Compound, Space group, Case, Method, Remark, Result, observed
trigonal Ac₂SeTeBr₂, "P3̄m1, no. 164", -, HSE06, doubtful: the cell is unstable against strain in DFT, second-order elastic constant C11 57.26 GPa; second-order elastic constant C12 99.53 GPa; second-order elastic constant C13 21.84 GPa; second-order elastic constant C33 58.84 GPa; second-order elastic constant C44 14.18 GPa, -
Rh2Zn3Pt3, C222, -, HSE06, -, mean density of states in a window of roughly ±0.2 eV centred on E_F 0.541 states/eV per atom, -
WGe2, I4/mmm, +1.2% biaxial strain in the (001) plane, optB88-vdW, -, mean density of states in a window of roughly ±0.2 eV centred on E_F 0.326 states/eV per atom; mean Fermi velocity ⟨v_F⟩ 4.241 10⁵ m/s; strain energy 4.940 meV per atom; average of the two in-plane principal stresses (tension taken as positive) 4.022 GPa, -
orthorhombic U₂TlSe₆, "Immm, no. 71", -, r2SCAN, -, mean atomic volume 27.8 Å³/atom, "volume = 26.97 Å³/atom (100 K, diffraction)"
triclinic C₈H₁₂S₄, "P1̄, no. 2", under 1 GPa, HSE06+D3, doubtful, conduction-band effective mass 1.86 m₀, -
Sn3Ge2, Imm2, "-1.5% uniaxial strain along [001], other dimensions held", GFN1-xTB (tight binding), -, strain energy 1.554 meV per atom; uniaxial normal stress (compression negative) -1.157 GPa, -
tetragonal Pt₂Si (diplatinum silicide), "I4/mmm, no. 139", [110] axis strained uniaxially by -2%, rMS-RPBEl, -, computed bandgap energy 0.00 eV, -
rhombohedral Mn₃TeO₆ (manganese orthotellurate), "R3̄, no. 148", -, GW (G0W0 from r2SCAN), -, strong-absorption onset (α = 10 μm⁻¹) 4.279 eV; optical reflectance for 589 nm light 10.94 %; real refractive index (589 nm) 1.989; k (589 nm) 0.004; real refractive index (193 nm) 2.219; k (193 nm) 0.319, -
cubic AlSe₂, "Pa3̄, no. 205", -, HSE06+D3(BJ), -, mean density of states in a window of roughly ±0.4 eV centred on E_F 0.514 states/eV per atom, -
Y3Ta2N5O2, I4/mmm, at 15 GPa, rMS-RPBEl, -, directionally averaged hole effective mass (harmonic mean) 0.182 m₀, -
δ-vanadium nitride, -, -, PBEsol+DMFT, -, long-time d-shell moment in the paramagnet (maximum over sites) 0.406 μB; max. d-shell μ_inst 1.774 μB; ratio of the quasiparticle effective mass to the band mass 1.550, -
hexagonal Ni₇Ge, "P6̄m2, no. 187", "biaxial ε_∥ = +3.6%, (0001) plane", HSE06, doubtful: the cell isn't fully relaxed, magnetic moment 0.72 μB per atom, -
monoclinic CaGeAs₂O₈, "C2/m, no. 12", -, SevenNet-l3i5 (machine-learned potential), -, mean atomic volume 13.1 Å³/atom, -
tetragonal V₂Ru₄ZnSi, "P4/nmm, no. 129", -, PBEsol, -, mean atomic volume 12.8 Å³/atom, -
orthorhombic ordered AlAs₀.₈Sb₀.₂, "Imm2, no. 44", -, vdW-DF-cx, doubtful: it includes the strain energy of another functional's geometry, E_form -0.41 eV atom⁻¹, -
orthorhombic Mn₂CoSi₃, "Cmmm, no. 65", [100] axis strained uniaxially by +4.5%, CHGNet 0.3.0 (machine-learned potential), -, mean atomic volume 13.6 Å³/atom, -
cubic MnAuCoGe, "F4̄3m, no. 216", -, PBEsol, -, mean density of states in a window of roughly ±0.2 eV centred on E_F 0.944 states/eV per atom; mean Fermi velocity ⟨v_F⟩ 3.152 10⁵ m/s; near-E_F spin polarization -40.02 %; max. atomic spin moment m_s 3.556 μB, -
tetragonal LaCuOTe (lanthanum copper oxytelluride), "P4/nmm, no. 129", -, LDA, -, directionally averaged hole effective mass (harmonic mean) 0.411 m₀, -
monoclinic Sr₃MoSe₆, "P2₁/c, no. 14", -, PET-MAD-S 1.6 (machine-learned potential), -, mean atomic volume 28.3 Å³/atom, -
Sr3Mg2P4, C2/m, -1% biaxial strain in the (100) plane, PBEsol, -, mean atomic volume 23.5 Å³/atom, -
orthorhombic Co₅CuTi₆, "Cmmm, no. 65", "(100)-plane biaxial strain: +2%, cell clamped out of plane", PBEsol, -, magnetic moment 0.25 μB per atom, -
tetragonal ordered Rb₀.₅K₀.₅Br₀.₅I₀.₅, "P4/mmm, no. 123", "biaxial ε_∥ = -0.8%, (110) plane", PBEsol, -, mean atomic volume 41.5 Å³/atom, -
trigonal Ba₂SrZr₂SnO₉, "P3̄m1, no. 164", -, AM05, doubtful: it includes the strain energy of another functional's geometry, E_form -3.01 eV atom⁻¹, -
tetragonal LaEuMn₂O₆, "P4/mmm, no. 123", -, PBEsol, "doubtful: the average over energy may be far from the value at the Fermi level itself, and can even change the other way", mean density of states in a window of roughly ±0.2 eV centred on E_F 1.246 states/eV per atom, -